Hg2Cd2TeSe3 (#115) by r2SCAN+rVV10 -> volume 30.2 Å3/atom
PbPa2O6 (#139) by r²SCAN -> volume 14.0 Å3/atom
Zn5Sn4Ta2O18 (#148) by r2SCANh -> volume 11.3 Å3/atom
SrAlSiN3 (#9) by r²SCAN -> volume 12.2 Å3/atom
LiSiC (#164) by r²SCAN -> volume 12.5 Å3/atom
arsenic telluride (#14) by r2SCAN+rVV10 -> volume 30.8 Å3/atom; vs measured: As2Te3 (C2/m): volume = 28.45 Å³/atom (diffraction)
LaYSiPoO4 (#57) by r²SCAN -> volume 16.0 Å3/atom
LiGaGeSe4 (#82) by r2SCAN+rVV10 -> volume 24.8 Å3/atom
rhenium disilicide (#139), ISPIN = 1 by r²SCAN -> volume 13.1 Å3/atom; vs measured: ReSi2 (I4/mmm): volume = 12.58 Å³/atom (diffraction)
HfTa3Co2 (Fmm2) by r²SCAN -> volume 15.8 Å3/atom
Gd6Y6Al16Si3O48 (#146) by r²SCAN -> volume 11.1 Å3/atom
Mg3Pt2Zn (Fd-3m), no spin by r²SCAN -> volume 17.1 Å3/atom
L12 Pt3Sn (#221) by GGA-PBEsol -> volume 16.1 Å3/atom; vs measured: volume = 16.00 Å³/atom (diffraction)
Ba2Pd3PtTl2In2 (#115) by r²SCAN -> volume 25.3 Å3/atom
MgUHf22O24N16 (#6) by r2SCANh -> volume 13.9 Å3/atom
Zn3Sn2Ge5P6 (#217) by r²SCAN -> volume 22.0 Å3/atom